At the BEEF-vdW level, cubic AlPtW6 (Pm-3) shows a volume per atom of 15.9 Å3/atom.
At the PBEsol level, orthorhombic TiTa3Si4 (Cmc21) shows a volume per atom of 14.9 Å3/atom.
At the PET-OMat-S+D3(BJ) (machine-learned potential) level, monoclinic ScBr2I (C2/m) shows a volume per atom of 32.8 Å3/atom.
At the HSE06+D3 level, triclinic SnAl2I4Br2 (P1) shows a volume per atom of 40.9 Å3/atom.
At the BEEF-vdW level, orthorhombic Ga3Y2LaIn3 (Amm2) shows a volume per atom of 24.6 Å3/atom.
At the HSE06 level, Hg8N4ICl3 (P-3m1) shows a volume per atom of 27.1 Å3/atom.
In the lab, TeSeO4 (P1) shows a volume of 15.14 Å³/atom (diffraction). According to rev-vdW-DF2, TeSeO4 (Pmc21) has a volume per atom of 14.6 Å3/atom.
According to r2SCAN+D3(BJ), 2H-SnS2 (P-3m1) has a volume per atom of 23.0 Å3/atom.
According to MACE-MPA-0 (machine-learned potential), rhombohedral Zn4SiGe3O12 (R3) has a volume per atom of 9.6 Å3/atom.
At the PET-OMAD-S (machine-learned potential) level, monoclinic CuGe2P3 (Cc) shows a volume per atom of 18.9 Å3/atom.
According to PET-MAD-S 1.6 (machine-learned potential), hexagonal AuAgCa2As2 (P-6m2) has a volume per atom of 22.4 Å3/atom.
According to N12, orthorhombic TaHfSi (Ima2) has a volume per atom of 17.0 Å3/atom.